Computed values

With DFT (r2SCAN), we obtain for tetragonal K$_3$OI (#123) an atomic volume of 29.8 Å³ per atom. Measurements on K3OI (Pm-3m) find a volume of 29.49 Å³/atom (diffraction).
Calculations on RbK2Nb3O9 (P3m1, No. 156) with DFT (r2SCAN) yield an atomic volume of 13.2 Å³ per atom.